Computed values

* BaPtAs [P63/mmc, hexagonal]: r²SCAN density 8.66 g/cm³, energy above competing phases 26 meV/atom, cohesive energy 4.66 eV/atom, states at Fermi level 0.78 per eV per atom
* Na2Ag2Br3Cl [P4/mmm]: GGA-PBEsol electronic permittivity 4.50, lowest optical vibration at Γ 19 cm⁻¹, highest vibration at Γ, with the longitudinal shift 216 cm⁻¹, frequency of Ag in step with its own copies 53 cm⁻¹
* Li2CeBr6 [C2/m, monoclinic]: r2SCAN+rVV10 magnetic moment 0.00 μB/atom
* ZrSi2-type hafnium disilicide: r²SCAN phonon-limited resistivity at 300 K along the best direction in r2SCAN 12.09 μΩ cm, ratio of the highest to the lowest resistivity by direction in r2SCAN 3.06, phonon-limited resistivity at 77 K by Ziman's formula in r2SCAN 1.77 μΩ cm, rise of the phonon-limited resistivity with temperature at 300 K in r2SCAN 0.402 % per K, Drude lifetime of the electrons at 300 K in r2SCAN 18.5 fs, plasma energy in r2SCAN 3.97 eV [experiment: plasma energy = 1.5 eV (Drude parameters from optical data collated by Nava et al.)]
* D024 ThPd3: r²SCAN magnetic moment 0.00 μB/atom
* sodium scandium tetrafluoride (NaScF4) [P4/nbm, tetragonal]: r²SCAN (remark: without LO-TO splitting) highest zone-center phonon 513 cm-1
* CaRhAsF [P4/nmm, tetragonal]: r²SCAN magnetic moment 0.00 μB/atom
* Rb2ZnTe2 [Pmmn, orthorhombic]: r2SCAN+rVV10 formation energy -0.97 eV/atom